First-principles data

formula	symmetry	case	method	remark	result	measured
tetragonal SnBaGeAs$_2$	No. 105	temperature: 300	Boltzmann equation in r2SCAN	-	directionally averaged lattice thermal conductivity κ$_L$ at 300 K from the r2SCAN phonon BTE 0.89 W/mK; κ$_{lat}$ along the lowest-conductivity axis (T = 300 K, BTE, r²SCAN) 0.84 W/mK; lattice thermal conductivity anisotropy ratio κ$_{max}$/κ$_{min}$ at 300 K (BTE, r2SCAN) 1.09; mean phonon Γ/ω at 300 K (r2SCAN BTE) 2.35 %; wave-like tunneling fraction of the lattice thermal conductivity at 300 K from the Boltzmann transport equation with r2SCAN 14.37 %	-
rhombohedral GaInTe$_2$	No. 160	-	HSE06+D3	-	formation energy from the elements -0.4 eV atom⁻¹	-
BeZrN2	P3m1	-	r2SCAN	-	atomic volume 11 Å3/atom	-
monoclinic Sn$_3$TeSe$_2$	No. 14	-	r2SCAN+rVV10	-	rigidity modulus 18 GPa; Young's modulus (Y) 44 GPa	-
Rb3KTe4	Pbam	-	r2SCAN+rVV10 with independent particles and HSE06's gap, where absorption reaches 1 per μm	by direct transitions alone, 0.42 eV above the indirect gap	E(α = 1 μm⁻¹) 1.32 eV	-
orthorhombic BeSc$_4$B$_6$	No. 65	-	r2SCAN	-	calculated band gap 0.0 eV	-
pyrite-type palladium diarsenide	-	-	r2SCAN	-	magnetization M 0.0 μ_B/atom	-
rhombohedral HfGeBr$_6$	No. 146	-	r2SCAN	-	density 4.58 g cm⁻³; decomposition energy (negative if stable) -17 meV atom⁻¹; atomisation energy per atom 3.52 eV atom⁻¹	-
cubic lead fluoride	No. 225	-	r2SCAN	-	density 7.83 g cm⁻³; decomposition energy (negative if stable) -199 meV atom⁻¹; atomisation energy per atom 4.06 eV atom⁻¹	density 7.77 g/cm³ (β, fluorite); PbF2 (phase not stated): cohesive energy 3.51 eV per atom (heats of formation)
NaSbTe2	R-3m	carriers: electrons	PBEsol, with the gap widened to HSE06's	-	ion-clamped dielectric constant (E$_g$ increased to the HSE06 value) 14.7; total (electronic + ionic) dielectric constant with the gap shifted to that of HSE06 54.5	-
Cd2NiO4	P4122	temperature: 300	Boltzmann equation in r2SCAN+U	-	orientation-averaged phonon thermal conductivity at T = 300 K from r²SCAN+U Boltzmann transport calculations 4.16 W/mK; lowest directional κ$_L$ at 300 K (r2SCAN+U, phonon BTE) 4.01 W/mK; lattice thermal conductivity anisotropy κ$_{max}$/κ$_{min}$ at 300 K (r2SCAN+U, BTE) 1.11; mean phonon Γ/ω at 300 K (r2SCAN+U BTE) 2.07 %; κ$_C$/(κ$_P$ + κ$_C$) at T = 300 K (r2SCAN+U phonon BTE) 7.96 %	-
tetragonal beryllium chromate	No. 82	-	r2SCAN+U	-	max. k_t² 2.8 %; largest e$_{33}$ over all crystal orientations 0.23 C/m²; maximum effective transverse piezoelectric coefficient e$_{31}$,f 0.28 C/m²; largest ratio of the squared effective piezoelectric coefficient e$_{31}$,f to the absolute permittivity 1.5 GPa; hydrostatic piezoelectric coefficient d$_h$ 0.0 pC/N; clamped-film sensing figure of merit 5.5 GV/m	-
rhombohedral In$_2$Cs$_2$O$_3$	No. 155	-	r2SCAN	-	high-frequency dielectric constant ε$_∞$ (r2SCAN) 4.62	-
orthorhombic Pt$_3$Sc$_2$Si$_2$	No. 55	-	r2SCAN with the coupling to phonons	-	γ (r2SCAN) 3.16 mJ/(mol K²)	-
BaLaNiNbO6	P21/m	-	r2SCAN+U, with HSE06's ε∞	-	static k value 47	-
CuAu-ordered copper indium sulfide	No. 115	-	r2SCAN	-	atomic volume 21 Å3/atom	CuInS2 (I-42d): volume 21.22 Å³/atom (diffraction)